formula & space group & case & theory & remark & result & observed \\
\hline
marcasite-type ruthenium diantimonide & - & (010) surface plane, 13.3 Å thick layer & HSEsol & doubtful: the step to a band edge, which was taken from another method's bands, may not hold here & ionization potential (IP) 5.2 eV & - \\
Ga3Al2Sb5 & R3m & (11-20) surface, 8.7 Å film & PBE & - & calculated E$_g$^dir 1.058 eV & Al0.4Ga0.6Sb (alloy, F-43m): band gap = 1.16 eV (300 K, cast ingot, p-type 8.6e17 to 2.8e18 cm-3, optical) \\
MgHf$_2$N$_3$I & P4/mmm & copper incorporated on the magnesium sublattice (CuMg), 1 out of 4 & PET-MAD-S 1.6 (machine-learned potential) & - & substitution energy 2.8 eV & - \\
IrCu & R-3m & (11-20) surface plane, 6.7 Å thick layer & vdW-DF-cx & - & surface formation energy 3.1 J m⁻² & - \\
HfNiGeSi & P2$_1$/m & (010) surface plane, 3.7 Å thick layer & LDA & doubtful: it includes the strain energy of another functional's geometry & surface formation energy 2.0 J m⁻² & - \\
La$_2$O$_2$Se (lanthanum oxyselenide) & P-3m1 & hafnium incorporated on the lanthanum sublattice (HfLa), 1 out of 12 & PBEsol & - & lattice parameter along the a axis 4.015 Å; c 7.045 Å; doped-site bond distance d$_{avg}$, averaged over the 4 nearest neighbours 2.072 Å; relative change in volume per atom -2.247 % & - \\
Al$_2$InGaO$_6$ & P-3m1 & neutral interstitial oxygen (O$_{i}$), 30-atom supercell, referenced to the pure elements & PBE & - & defect formation enthalpy ΔH$_f$ 2.0 eV & - \\
Na3SbO4 & P2/c & - & PBE & - & ω$_{max}$(Γ) of the simulation cell 627.9 1/cm & - \\
Ge$_3$Si$_3$N$_8$ & R-3m & neutral silicon vacancy (VSi), 28-atom supercell, referenced to the pure elements & PBEsol & - & defect formation enthalpy ΔH$_f$ 9.8 eV & - \\
TaWS4 & P-6m2 & - & PBE+D3(BJ) & - & lattice parameter along the a axis 3.227 Å; c 12.04 Å & - \\
Au & Fm-3m & (001) surface, 16.3 Å film & PBEsol & - & surface formation energy 1.2 J m⁻² & Au (Fm-3m): mean surface energy = 1.35 J/m² (solid-vapor) \\
CuPt-ordered InGaP2 & R3m & (11-20) surface, 8.1 Å film & PBEsol+D3(BJ) & - & calculated VBM–CBM gap 1.3 eV & bulk InGaP2 (CuPt-ordered, R3m): band gap = 1.8 eV (298 K, approximate, spontaneously ordered sample) \\
CuSbPCl & P3m1 & 2D sheet, layer number N = 1 & PBEsol+D3 & doubtful & E$_{vac}$ − E$_{CBM}$ 5.6 eV & - \\
MoCoSi & F-43m & (110) surface, 3.9 Å film & r²SCAN & - & magnetic moment per atom 0.3 μB/atom & - \\
CdZnGeO$_4$ & Pmc2$_1$ & - & PBEsol & - & calculated VBM–CBM gap 1.0 eV & - \\
B20 PtAl & - & (001) surface plane, 9.7 Å thick layer & PBEsol & - & vacuum work function 4.6 eV & - \\
InGa$_4$N$_5$ & R3m & neutral indium-on-gallium antisite defect (InGa) (site 3 of 4), 30-atom supercell, referenced to the pure elements & MACE-MPA-0 (machine-learned potential) & - & defect formation enthalpy ΔH$_f$ 1.3 eV & - \\
CdPSe$_3$ & R-3 & sulfur incorporated on the phosphorus sublattice (SP), 12.5% S doping & rev-vdW-DF2 & doubtful: the moment doesn't fit the electron count, so bands are partly filled on this k-mesh & calculated largest E$_g$ near the Fermi energy 0.406 eV; calculated energy of the lowest unoccupied state relative to the highest occupied state 0.000 eV & undoped CdPSe3 (R-3): band gap = 2.29 eV \\
beta-sodium disulfide & - & (11-20) surface plane, 4.5 Å thick layer & PBEsol & - & surface formation energy 0.4 J m⁻² & - \\
Sb$_2$InGaSe$_4$Te$_2$ & Cm & - & PBE+D3(BJ) & - & density 6.300 g/cm^3; avg. NN distance r$_{NN}$ 2.797 Å; lattice parameter along the a axis 18.93 Å; lattice parameter b 4.013 Å; c 6.984 Å; conventional-cell β 96.88 degrees & - \\
LiBeAs & P4/nmm & (100) surface plane, 5.6 Å thick layer & PBE & - & calculated VBM–CBM gap 0.5 eV & - \\
wolframite-type nickel(II) tungstate & - & (001) surface plane, 4.9 Å thick layer & HSE06 & - & E$_{vac}$ − E$_{CBM}$ 4.5 eV & - \\
Bi$_3$Sb$_3$Se$_8$S & - & 2D sheet & PBEsol+D3(BJ) & - & calculated VBM–CBM gap 0.6 eV & - \\
WMo & Cmmm & - & PBE & - & D(E) averaged from about 0.2 eV below to about 0.2 eV above E$_F$ 0.532 states/eV per atom; Fermi velocity averaged over the Fermi surface 7.763 10⁵ m/s & - \\
GaAl$_3$O$_6$ & Cm & nitrogen incorporated on the oxygen sublattice (NO) (site 1 of 6), 1 out of 18 & PBEsol & - & substitution energy 5.0 eV & - \\
rutile titania & - & (110) surface plane, 16.1 Å thick layer & PBE & - & E$_{vac}$ − E$_{CBM}$ 5.5 eV & TiO2 (rutile, P42/mnm): electron affinity = 4 eV (single crystal, derived from Au barrier height, assuming effective mass 9 m0, Au Schottky barrier) \\
TiHfCN & P4/mmm & neutral interstitial hydrogen (H$_{i}$), 32-atom supercell & SCAN & - & D(E) averaged from about 0.4 eV below to about 0.4 eV above E$_F$ 0.283 states/eV per atom & - \\
LiMgPdHg & F-43m & - & PET-OMat-S (machine-learned potential) & - & arithmetic mean of the Voigt and Reuss shear moduli 14.29 GPa; isotropic Young's modulus in the Voigt–Reuss–Hill (VRH) scheme 40.14 GPa; elastic modulus C$_{11}$ 72.06 GPa; elastic modulus C$_{12}$ 69.01 GPa; elastic modulus C$_{44}$ 40.61 GPa; Hill-averaged Poisson ratio 0.405 & - \\
TaGeSi & Fdd2 & (010) surface plane, 10.9 Å thick layer & PET-OMat-S (machine-learned potential) & - & surface formation energy 1.7 J m⁻² & - \\
Ta$_3$B$_4$ & Immm & (010) surface plane, 4.9 Å thick layer & PBEsol & - & surface formation energy 4.1 J m⁻² & - \\
Ga3AsSb2 & P3m1 & (11-20) surface, 4.2 Å film & PBE & - & calculated VBM–CBM gap 1.2 eV & - \\
In$_3$GaTe$_4$ & I-42m & (100) surface plane, 12.3 Å thick layer & LDA & - & surface formation energy 0.3 J m⁻² & - \\